Al2B6N5P3 [P3m1, no. 156], +2% uniaxial strain along [1-100], other dimensions held | HSE06 | calculated band gap 1.05 eV
ScVO3 [Pnma], +0.5% uniaxial strain along [010] | HSE06 | calculated band gap 2.41 eV
ordered In0.5Ga0.25Al0.25P [R3m, no. 160], -1.6% biaxial strain in the (0001) plane | r²SCAN | calculated band gap 1.36 eV [experimental value: unstrained In0.5Ga0.25Al0.25P (alloy, F-43m): band gap = 2.25 eV (disordered alloy, at direct-indirect crossover composition)]
Hg2Cd4S3Se3 [P3m1, no. 156], +0.8% biaxial strain in the (0001) plane | GW (G₀W₀@r2SCAN) | calculated band gap 0.78 eV
Mo5Ag2 [C2/m, no. 12], on the lattice of Mo5Cu2 | BEEF-vdW | calculated band gap 0.00 eV
Ag2ZnSiSSe3 [Cm, no. 8], on the lattice of Ag2CdSiSSe3 | PBEsol | calculated band gap 0.26 eV
ordered Sn0.5Ge0.5O2 [I4_1/amd, no. 141] | HSE06 | calculated band gap 3.12 eV
Rb2Si2Se5 [C2/c, no. 15], -3.6% biaxial strain in the (001) plane | GW (G₀W₀@PBEsol) | calculated band gap 3.77 eV
ZnSnSSe [P6_3mc, no. 186] | revM11 | calculated band gap 5.24 eV
Lu4ZrAg5 [P4/mmm, no. 123], +1.8% shear strain between [001] and [110] | MGGAC | calculated band gap 0.00 eV
Zn3CdHgSeTe4 [Pm], +1.5% uniaxial strain along [010] | r²SCAN | calculated band gap 0.34 eV
AgCu2Ga5 [Cm], on the lattice of AgCu2Al5 | SOGGA | calculated band gap 0.00 eV
magnetite (ferrosoferric oxide) [Fd-3m, no. 227], +1.5% shear strain between [110] and [001] | r²SCAN | calculated band gap 0.00 eV
ordered Si0.375Ge0.625O2 [P1, no. 1], at 1.5 GPa | vdW-DF2 | calculated band gap 3.89 eV
ordered As2Te1.5S1.5 [Cm, no. 8] | HSE06+D3 | calculated band gap 1.19 eV
UBi2O6 [P-3m1, no. 164], +2% biaxial strain in the (0001) plane | HISS | calculated band gap 3.33 eV
LaNi2Ge [Cmcm, no. 63], +1.6% biaxial strain in the (001) plane | PBEsol | calculated band gap 0.00 eV
PtNiSi [P4/nmm, no. 129] | HSEsol | calculated band gap 0.00 eV [experimental value: PtNiSi (P-62m): band gap = 0 eV (metallic, no gap)]
WTi2Al3 [Amm2, no. 38] | HSE12s | calculated band gap 0.00 eV
Cd5ZnSTe5 [Pmm2, no. 25] | evGW0@r2SCAN | calculated band gap 1.67 eV
KNa2Au3AsP [Cm, no. 8], R3m order | HSE06 | calculated band gap 0.59 eV
Mg6SnAl [P4/mmm, no. 123], +1% biaxial strain in the (100) plane | PBEsol | calculated band gap 0.00 eV
Cd2Ti2SnO8 [C2/m, no. 12] | LC-ωPBE | calculated band gap 9.76 eV
molybdic oxide (MoO3) [P-42_1m, no. 113] | HSE06 | calculated band gap 2.20 eV [experimental value: MoO3 (Pnma): band gap = 2.9 eV (direct)]